* double perovskite Ca₃WO₆: DFT (r2SCAN) static εr 24; vs experiment: static permittivity = 15.3 (polycrystal, microwave dielectric measurement)
* spinel Fe₂GeO₄: r²SCAN, with HSE06's ε∞ static εr 12
* triclinic NiV₂O₆: r²SCAN+U, with HSE06's ε∞ static εr 15
* scheelite-type LiBiF₄: PBE0 static εr 23
* Cd3BeTe4 (space group I-42m): HSEsol static εr 10
* rocksalt ZnO: B3LYP static εr 33; vs experiment: ZnO (P63mc): static permittivity = 9 (300 K, bulk)
* Ba₂YBiO₆ (space group No. 148): DFT (r2SCAN) static εr 24
* Li₇W₅O₁₆ (space group No. 1): r²SCAN+U, with HSE06's ε∞ static εr 16